First-principles data

When RbCd2Hg2As3 in P-4m2, No. 115 is calculated with PBEsol+D3(BJ), the electronic DOS in a window of about ±0.4 eV centered on the Fermi energy is 0.354 states/eV per atom.
When a (001) film of GdN (about 10 Å thick) is calculated with DFT (PBE), the electronic DOS in a window of about ±0.2 eV centered on the Fermi energy is 0.018 states/eV per atom, the max. atomic spin moment ms is 6.797 μB and the spin polarization P close to the Fermi level is 86.70 %.
When HfSnO4 in Cmmm, No. 65 is calculated with DFT (PBEsol), the calculated bandgap energy is 2.3 eV.
When the (11-20) surface of CsBiF6 in R-3, No. 148 (12.4 Å film) is calculated with HSE06@PBE, the E_vac − E_CBM is 6.4 eV.
When the (11-20) surface of InGa2As2Sb in P3m1, No. 156 (8.5 Å film) is calculated with HSE06+D3(BJ), the calculated lowest direct bandgap is 1.547 eV.
We ran PBEsol+D3 on the (001) surface of NaAsF6 in Fm-3m, No. 225 (12.1 Å film) and found that its E_vac − E_CBM is 4.9 eV.
When the N_O defect in calcite-type InBO3 (4.17% N) is calculated with HSE06@PBE, the calculated widest DOS gap near the Fermi level EF is 3.112 eV, the calculated energy of the lowest unoccupied state relative to the highest occupied state is 3.112 eV, the net μ_spin per cell is 1 μB and the max. atomic spin moment ms is 0.293 μB. In experiments on undoped InBO3 (R-3c), the band gap is 5.4 eV (powder).
When a neutral Sn-on-Nb antisite in A15 Nb3Sn in Pm-3n (32-atom cell, Sn-rich) is calculated with DFT (r2SCAN) (remark: doubtful: it includes the strain energy of another functional's geometry), the defect formation energy is 0.2 eV.
We ran PET-OMat-S (machine-learned potential) on GaBAs2 in R3m, No. 160 and found that its volume is 19 Å³/atom.
When the (11-20) surface of TaWN2 in P3m1 (6.1 Å film) is calculated with MACE-MPA-0 (machine-learned potential), the E_surf is 1.1 J/m^2.
When a sheet of ordered InTe0.5Se0.5 in P3m1, No. 156 (2 layers) is calculated with DFT-LDA, the E_vac − E_CBM is 4.7 eV.
We ran optB86b-vdW on the (010) surface of ordered WSi1.5Ge0.5 in Amm2, No. 38 (4.6 Å film) (remark: doubtful) and found that its electronic DOS in a window of about ±0.2 eV centered on the Fermi energy is 0.791 states/eV per atom.
When SiO2 in Cc, No. 9 is calculated with DFT (PBEsol), the calculated bandgap energy is 5.6 eV. In experiments on SiO2 (phase not stated), the band gap is 9.0 eV (indirect).
We ran DFT-LDA on the (10-11) surface of PbSb2O6-type SrSb2O6 in P-31m, No. 162 (7.0 Å film) (remark: doubtful: it includes the strain energy of another functional's geometry) and found that its E_surf is 1.1 J/m^2.
When the (110) surface of zinc-blende GaN in F-43m (8.0 Å film) is calculated with BLYP, the E_vac − E_CBM is 4.2 eV. In the lab, GaN (P63mc) shows an electron affinity of 4.11 eV (n-type).
When In in I4/mmm, No. 139 is calculated with DFT-LDA, the electronic DOS in a window of about ±0.4 eV centered on the Fermi energy is 0.405 states/eV per atom.
When the neutral Te_Zn defect in Hg3ZnSe2Te2 in P1, No. 1 (32-atom cell, from the pure elements) is calculated with AM05 (remark: doubtful: it includes the strain energy of another functional's geometry), the defect formation energy is 2.0 eV.
We ran DFT-LDA on a sheet of NbSnS4 in P2/m, No. 10 (1 layer) and found that its work function is 5.9 eV.
We ran PET-OMat-S (machine-learned potential) on the (0001) surface of hexagonal Ni3Sn (8.4 Å film) and found that its E_surf is 1.4 J/m^2.
We ran DFT (PBE) on the (010) surface of NiCuAl in Cm, No. 8 (5.5 Å film) and found that its average nearest-neighbour interatomic distance is 2.412 angstrom, its slab thickness d between the centres of the outermost atoms is 4.380 angstrom and its shortest interatomic distance is 2.323 angstrom.
We ran DFT (PBEsol) on P substituting for O in MgO in Fm-3m (1 in 16) and found that its net μ_spin per cell is 1 μB and its max. atomic spin moment ms is 0.313 μB.
We ran DFT (PBEsol) on the neutral V_Si defect (next to 3 Ge, 3 Nb, 2 Si and 2 W) in NbWGeSi3 in Amm2, No. 38 (36-atom cell, from the pure elements) and found that its defect formation energy is 3.0 eV.
We ran DFT-LDA on a sheet of NbW3TeS3Se4 and found that its electronic DOS in a window of about ±0.4 eV centered on the Fermi energy is 0.452 states/eV per atom.
When the Bi_Se defect in wurtzite ZnSe (under +0.75% of biaxial strain in the (0001) plane, 1 in 18) is calculated with hybrid DFT (HSE06) (remark: doubtful), the calculated widest DOS gap near the Fermi level EF is 1.071 eV, the net μ_spin per cell is 1 μB and the max. atomic spin moment ms is 0.294 μB. In experiments on ZnSe (P63mc), the band gap is 2.87 eV (at 15 K, by transmission spectroscopy, on a single crystal).